## Ba2 O6 Ru1 Sn1 in No. 225
LDA (VWN) results
net spin moment: 0.21 Bohr magnetons per atom

## Fe1 Ni1 Pd1 Pt1 in No. 123, +2.4% biaxial strain in the (001) plane, other dimensions held
PBEsol results
net spin moment: 1.14 Bohr magnetons per atom

## La2 O6 Ru1 Sc1 in No. 123, at 3 GPa
PBE results
net spin moment: 0.07 Bohr magnetons per atom

## L10 CoPt in No. 123
PBEsol results
net spin moment: 1.14 Bohr magnetons per atom
observed: net moment = 1.2 μB/atom

## As2 Gd1 Y1 in No. 166
r2SCAN results
net spin moment: 1.75 Bohr magnetons per atom

## Co1 Si1 V1 in No. 189, on the lattice of TiCoSi
PBEsol results
net spin moment: 0.27 Bohr magnetons per atom

## Ni in Fm-3m
revPBE results
net spin moment: 0.62 Bohr magnetons per atom
observed: saturation moment per atom = 0.616 μB

## Al5 Co3 Ni2 in No. 187
LDA results
net spin moment: 0.54 Bohr magnetons per atom

## KCrO<sub>2</sub> (potassium chromite) in No. 12, +2% biaxial strain in the (100) plane
PBEsol results
net spin moment: 0.00 Bohr magnetons per atom

## CoAg in P-6m2
r2SCAN results
net spin moment: 0.91 Bohr magnetons per atom

## Mn1 Ni6 Pt1 in No. 225
PBEsol results
net spin moment: 0.95 Bohr magnetons per atom

## Cr1 Hf1 N3 Ti1 in No. 156
r2SCAN+rVV10 results
net spin moment: 0.00 Bohr magnetons per atom

## Fe1 Ni1 in No. 12
r2SCAN results
net spin moment: 1.76 Bohr magnetons per atom
observed: Fe0.5Ni0.5 (alloy, Fm-3m): saturation moment per atom = 1.65 μB (magnetisation)

## Na4RuIrO6 in C2, +1.5% uniaxial strain along [100]
LAK results
net spin moment: 0.25 Bohr magnetons per atom

## Pd3Fe in Pm-3m, on the lattice of Ni3Fe
PBE results
net spin moment: 0.94 Bohr magnetons per atom
observed: unstrained Pd3Fe (Cu3Au type, Pm-3m): saturation moment per atom = 1.1 μB (atomically ordered, low temperature)

## Al1 Cu1 Mn6 in No. 123, on the lattice of Ni6CuAl
PBEsol results
remark: doubtful
net spin moment: 0.72 Bohr magnetons per atom